According to DFT-PBEsol, a neutral Al vacancy (site 1 of 2) in monoclinic ordered In$_{0.75}$Al$_{0.25}$As (Pm) (32-atom host supercell) has an average outward displacement of the defect's nearest neighbors of -0.186 Å and a displacement d$_{max}$ of the most displaced host atom of 0.433 Å. According to DFT (LDA), tetragonal Hf$_2$Ir (I4/mmm) (remark: doubtful: it includes the strain energy of another functional's geometry) has a ΔH$_f$ of -0.69 eV/atom. At the DFT-PBEsol level, a neutral Co-on-Pt antisite (site 1 of 5) in MoCoPt14 (P4/mmm) (32-atom cell, from the pure elements) shows an energy of formation of -0.07 eV. At the DFT-HSE06 level, a neutral Se vacancy (site 2 of 2) in monoclinic Y$_4$CNSe$_2$ (P2/m) (32-atom host supercell) shows a density of electronic states g(E) within roughly 0.4 eV on either side of the Fermi level of 0.241 states/eV per atom. At the DFT-r2SCAN level, Sr-site Y in orthorhombic Sr$_2$CaPd$_4$In$_3$ (C222) (1 out of 6) shows a lattice constant a of 6.634 Å, a length of lattice vector b of 6.691 Å, a c-axis length of 10.93 Å, a ⟨d⟩ from the doped site to its 17 NNs of 3.573 Å and a change in cell volume per atom of -0.940 %. At the PET-OMat-S (machine-learned potential) level, tetragonal Cs$_2$SCl$_4$Br$_2$ (I4/mmm) shows a C44 of 8.81 GPa, a ν$_{VRH}$ of 0.252, a longitudinal wave speed c$_L$ in a polycrystal of 2.473 km/s, a polycrystalline transverse sound velocity of 1.423 km/s and a Debye temperature (elastic) of 145.1 K. According to DFT-r2SCAN, Ru substituting for Fe (6-fold site) in Fe3O4 (I41/amd) (1 in 12) has a density of electronic states g(E) within roughly 0.4 eV on either side of the Fermi level of 0.461 states/eV per atom, a spin polarization around the Fermi energy of -97.94 %, a net μ$_{spin}$ per cell of 52 μ_B and a maximum site-projected spin moment of 3.955 μ_B. According to DFT (LDA), the (110) surface of Cs2KIrH6 (Fm-3m) (9.3 Å film) has a valence band maximum below the vacuum level of 3.68 eV. At the DFT-HSE06 level, the (0 1 0) face of orthorhombic YTaN$_2$O (Pmc2$_1$) (12.2 Å thick film) shows a calculated band gap of 3.18 eV. As measured, bulk YTaN2O (alloy, Pnma) has a band gap of 2.1 eV (diffuse reflectance). According to DFT-PBEsol, MgAc2O4 (I4/mmm) has a C13 of 95.89 GPa, a C33 of 251.6 GPa, a C44 of 77.06 GPa, a ν$_{VRH}$ of 0.263, a longitudinal wave speed c$_L$ in a polycrystal of 5.258 km/s and a polycrystalline transverse sound velocity of 2.980 km/s. According to rVV10, a neutral Ni interstitial in tetragonal Pd$_3$NiSe$_4$ (P4$_2$/m) (32-atom host supercell) (remark: doubtful: the average over energy may be far from the value at the Fermi level itself, and can even change the other way) has a density of electronic states g(E) within roughly 0.4 eV on either side of the Fermi level of 0.443 states/eV per atom. At the PET-MAD-S 1.6 (machine-learned potential) level, Y3Zn2Ga (P-3m1) shows a lowest q = 0 optical phonon frequency ν$_{opt}$ (minus sign if imaginary) of 80.86 cm^-1.